triclinic RuLaCa2O6 [P-1] was studied in vdW-DF-cx, where its maximum spin magnetic moment on a single atom equals 1.889 μ_B.
In the lab, FeGaO3 (Pna21) shows an ordered moment of 4.5 μB (for Fe, Fe2 site). FeGaO3 [P63/mmc] (spins up-up-down-down) was studied in DFT-LDA, where its maximum spin magnetic moment on a single atom equals 4.010 μ_B and its energy difference E − E(ferromagnetic start) equals -3.875 meV per Fe atom.
Within HSE03, FeSbO4 [I41md] (+1.2% biaxial strain in the (001) plane) (remark: doubtful: the result may have an error that comes from the set-up or the analysis) is found to have a maximum spin magnetic moment on a single atom of 4.166 μ_B.
Within GGA-PBEsol, tetragonal MnGe4S5 [I4] (spins alternating (101) planes) is found to have a maximum spin magnetic moment on a single atom of 4.132 μ_B and an E − EFM (FM-initialized reference) of -64.38 meV per Mn atom.
A sheet of NpTeO5 was studied in HSE, where its maximum spin magnetic moment on a single atom equals 1.108 μ_B.
Within HSE, orthorhombic CrSCl [Pmmn] (+1% biaxial strain in the (001) plane, other dimensions held) is found to have a maximum spin magnetic moment on a single atom of 2.846 μ_B.
orthorhombic MnBAsO [Pmc21] (at 12 GPa) was studied in rMS-RPBEl, where its maximum spin magnetic moment on a single atom equals 3.280 μ_B.
SrOsF6 [R-3] was studied in WC, where its maximum spin magnetic moment on a single atom equals 1.451 μ_B.
Within DFT-LDA, Na2OsCl6 [R-3] (-1.5% biaxial strain in the (0001) plane) is found to have a maximum spin magnetic moment on a single atom of 1.083 μ_B.
Within HSE, rhombohedral IrLa6O12 [R-3] (+3% biaxial strain in the (0001) plane, other dimensions held) is found to have a maximum spin magnetic moment on a single atom of 1.751 μ_B and a median of the energy distribution of optical transitions of 8.144 eV.
CsRbNiCl5 [Imm2] was studied in r²SCAN, where its maximum spin magnetic moment on a single atom equals 0.837 μ_B.
Within BEEF-vdW, monoclinic PuNaKCl6 [Cm] (+2% biaxial strain in the (001) plane) is found to have a maximum spin magnetic moment on a single atom of 4.329 μ_B.
Mn6S4SeTe [Cm] (on the lattice of Cd6S4SeTe) was studied in DFT-LDA, where its maximum spin magnetic moment on a single atom equals 4.755 μ_B.
trigonal GaFeRbF6 [P312] (+3.6% shear strain between [0001] and [1-100]) was studied in r²SCAN, where its maximum spin magnetic moment on a single atom equals 3.591 μ_B and its shear stress component equals 0.482 GPa.
Within SCAN+rVV10, monoclinic Ta2VScO8 [P2] (+1.5% biaxial strain in the (001) plane) is found to have a maximum spin magnetic moment on a single atom of 1.829 μ_B.
Within GGA-PBEsol, MnMoIr6 [P-6m2] (spins up-up-down) is found to have a maximum spin magnetic moment on a single atom of 2.573 μ_B, a relative total energy (ferromagnetic start = 0) of 71.09 meV per Mn atom, a density of states within about 0.4 eV of the Fermi energy of 0.859 states/eV per atom and a spin polarization near the Fermi level of 10.84 %.